Simulation summary

Within MS2, PbTe (P63/mmc, No. 194) (+0.8% uniaxial strain parallel to [11-20]) is found to have a volume of 34 Å³ per atom. Experiment gives unstrained PbTe (Fm-3m) a volume of 33.61 Å³/atom (298 K, diffraction). ZnGa2STe3 (P1, No. 1) was studied in PBEsol+D3(BJ), where its volume equals 26 Å³ per atom. Within r2SCAN, MgCdHgZnTe4 (Pm, No. 6) is found to have a volume of 33 Å³ per atom. Within CHGNet 0.3.0 (machine-learned potential), Ga2AlAs3 (I-4m2, No. 119) is found to have a volume of 24 Å³ per atom. Within HSE12s, Zr5TiSn2 (I4/mmm, No. 139) is found to have a volume of 22 Å³ per atom. RhP (P63/mmc, No. 194) was studied in r2SCAN+SOC, where its volume equals 14 Å³ per atom. BaSrPtGa (R3m, No. 160) was studied in LDA (remark: doubtful: it relaxed to a cell whose proportions differ from the given one's by over 8%), where its volume equals 32 Å³ per atom. Mg5S4Te (I-4m2, No. 119) was studied in HSE06, where its volume equals 25 Å³ per atom. Mg2Al3In3 (C222) was studied in r2SCAN+rVV10+SOC, where its volume equals 20 Å³ per atom. Within rVV10, α-GeSe (Pnma) (-0.5% biaxial strain in the (001) plane) is found to have a volume of 25 Å³ per atom. Experimentally, unstrained GeSe (Pnma) has a volume of 22.91 Å³/atom (diffraction). Within r2SCAN, Tl2HgSiSe4 (I-42m, No. 121) (+3% (100) biaxial strain) is found to have a volume of 29 Å³ per atom. Within PBEsol, Ca3Ni2O5 (Immm, No. 71) (remark: doubtful) is found to have a volume of 12 Å³ per atom.